## Zn4SSe3 (No. 160)
DFT-PBEsol results
volume: 21.5 Å³ per atom

## CaIrGe2 (No. 166), constrained to the SrIrGe2 lattice
DFT-PBEsol results
density of states within about 0.2 eV of the Fermi level: 0.629 states/eV per atom
mean Fermi velocity: 4.029 10⁵ m/s

## VO (P4/nmm), +2.25% shear strain between [100] and [001]
PBEsol+DMFT results
largest lasting moment of a d shell in the paramagnet: 0.511 μB
largest instantaneous moment of a d shell: 1.788 μB
mass enhancement of the quasiparticles: 1.763

## PtZnAg2 (P4mm)
DFT-PBEsol results
bulk modulus: 146 GPa

## SrLaAuSTe2 (Cmcm), +1.6% biaxial strain in the (001) plane
DFT-PBEsol results
remark: doubtful
mean electronic relative permittivity: 10.14
long-wavelength refractive index (mean over directions): 3.184

## MgCu3B (No. 194)
PET-OMAD-S (machine-learned potential) results
shear modulus (Hill average): 58.01 GPa
Young's modulus (Hill average): 150.8 GPa
elastic constant C11: 191.3 GPa
elastic constant C12: 100.8 GPa
elastic constant C13: 84.46 GPa
elastic constant C33: 211.0 GPa

## trigonal barium disilicide (No. 164)
HSEsol results
density of states within about 0.2 eV of the Fermi level: 0.223 states/eV per atom
mean Fermi velocity: 6.269 10⁵ m/s

## YZnIn5 (No. 123)
PET-OMAD-S (machine-learned potential) results
lowest optical phonon at the zone centre (negative if imaginary): 54.10 cm⁻¹

## MoRh (No. 187)
r2SCAN+SOC results
volume: 14.5 Å³ per atom

## CdPbP2 (No. 122)
BEEF-vdW results
remark: without LO-TO splitting
highest zone-center phonon: 288 cm⁻¹

## TiRhCuSn (No. 216)
DFT-PBEsol results
formation energy: -0.48 eV per atom

## Ag5Sn (No. 189)
DFT-r2SCAN results
remark: without LO-TO splitting
highest zone-center phonon: 154 cm⁻¹

## half-Heusler TiCoSb (F-43m), -2% uniaxial strain along [110]
DFT-HSE06 results
theoretical smallest direct gap: 2.339 eV

## L12 YTl3
DFT-HSE06 results
volume: 26.5 Å³ per atom
measured: volume 25.71 Å³/atom (diffraction)

## RbMgInCl6 (P312), on the lattice of RbMgBiCl6
DD-PBE0 results
theoretical smallest direct gap: 7.196 eV

## SrCaNBr (No. 10)
WC results
theoretical band gap: 1.93 eV